Simulation summary

At the GGA-PBEsol level, NaP3 (space group I4/mcm) shows a volume of 23 Å³ per atom. At the DFT-LDA level, TiCoAl (space group I4mm) (-1% [001] uniaxial strain) shows a volume of 13 Å³ per atom. At the r²SCAN level, Ga₅PAs₄ (space group I4̄m2) (biaxial ε∥ = +0.8%, (001) plane) shows a volume of 22 Å³ per atom. According to GGA-PBEsol, CdTe (biaxial ε∥ = -2%, (110) plane) has a volume of 33 Å³ per atom. In the lab, unstrained CdTe (F-43m) shows a volume of 34.01 Å³/atom (diffraction). At the GGA-PBEsol level, NaLiHgF₆ (space group P312) shows a volume of 14 Å³ per atom. According to PBEsol+D3(BJ), Al₂PAs (space group P4̄m2) has a volume of 21 Å³ per atom. At the HSE level, AuBiIn (space group F4̄3m) shows a volume of 27 Å³ per atom. At the r2SCAN-L level, Sc₃InO (space group Pmmm) shows a volume of 18 Å³ per atom.